First-principles data

[DFT-r2SCAN] S₄SnZr (space group P4̄m2, #115), uniaxial strain ∥ [001]: -1%: cell volume per atom = 24 Å³ per atom
[MACE-MPA-0 (machine-learned potential)] Sr6In2O (space group Fm-3m): cell volume per atom = 34 Å³ per atom
[DFT-r2SCAN] Sc₄SiTe₃ (space group Pm3̄m, #221): cell volume per atom = 24 Å³ per atom
[DFT-r2SCAN] GaAsS4 (space group I-4): cell volume per atom = 24 Å³ per atom
[MACE-MPA-0 (machine-learned potential)] Ru4SiGe (space group Pmc21): cell volume per atom = 14 Å³ per atom
[DFT-PBEsol] Mg4SSe2Te (space group Pmm2), at 2 GPa: cell volume per atom = 26 Å³ per atom
[MACE-MPA-0 (machine-learned potential)] Fe6CN2 (space group P-31m), at 15 GPa: cell volume per atom = 9 Å³ per atom
[r2SCAN+D4] C₄H₄GaI₃N₂ (space group P1̄, #2): cell volume per atom = 20 Å³ per atom [observed: volume = 19.56 Å³/atom (123 K, diffraction)]
[DFT-PBEsol] CeFeRu (space group Imma, #74): cell volume per atom = 16 Å³ per atom
[PET-OMat-S (machine-learned potential)] NaCl3 (space group R-3m), +1% uniaxial strain along [1-100]: cell volume per atom = 31 Å³ per atom
[DFT-PBEsol] CdPb₂S₄Sn (space group Cmmm, #65): cell volume per atom = 24 Å³ per atom
[DFT-r2SCAN] CrMo₅ (space group C2/m, #12), uniaxial strain ∥ [010]: -1%: cell volume per atom = 15 Å³ per atom
[rev-vdW-DF2] Sc₆SeTe₈ (space group P3m1, #156), ε_biax = -1% in the (0001) plane: cell volume per atom = 29 Å³ per atom
[DFT-PBEsol] H₆K₂Pd (space group Fm3̄m, #225): cell volume per atom = 15 Å³ per atom
[DFT-PBEsol] Ag₃BiCd₂O₆ (space group C2/m, #12): cell volume per atom = 16 Å³ per atom
[PET-OMAD-S (machine-learned potential)] AlPd₇ (space group I4/mmm, #139): cell volume per atom = 14 Å³ per atom
[DFT-r2SCAN] CSi₃Sn₆ (space group I4̄m2, #119), under an applied pressure of 4 GPa: cell volume per atom = 25 Å³ per atom
[rVV10] C₃Cl₃N₃ (space group C2/c, #15), under an applied pressure of 8 GPa: cell volume per atom = 13 Å³ per atom [observed: C3Cl3N3 (Pmmn) at ambient pressure: volume = 21.63 Å³/atom (diffraction)]
[DFT-PBEsol] CdMnO₃ (space group I4/mcm, #140) (remark: not the ground state): cell volume per atom = 10 Å³ per atom
[PET-MAD-S 1.6 (machine-learned potential)] GePdSiY (space group Cmcm, #63), ε_biax = +1% in the (010) plane: cell volume per atom = 19 Å³ per atom
[DFT-r2SCAN] AgBa₄CuO₈Sc₂ (space group I4/mmm, #139): cell volume per atom = 19 Å³ per atom
[DFT-HSE06] LiO₆RuSi₂ (space group R3, #146): cell volume per atom = 8 Å³ per atom
[PET-OMat-S (machine-learned potential)] Hf₅W₄ (space group P3̄m1, #164): cell volume per atom = 19 Å³ per atom
[MACE-MPA-0 (machine-learned potential)] Br₅CrLi₂ (space group Cm, #8): cell volume per atom = 29 Å³ per atom